* ordered Hf1.5Ti0.5CN (space group P4mm, no. 99): PBE average volume per atom 11.7 Å³/atom
* MgV2O6 (space group C2/m): PBEsol average volume per atom 13.2 Å³/atom [experiment: volume 11.28 Å³/atom (diffraction)]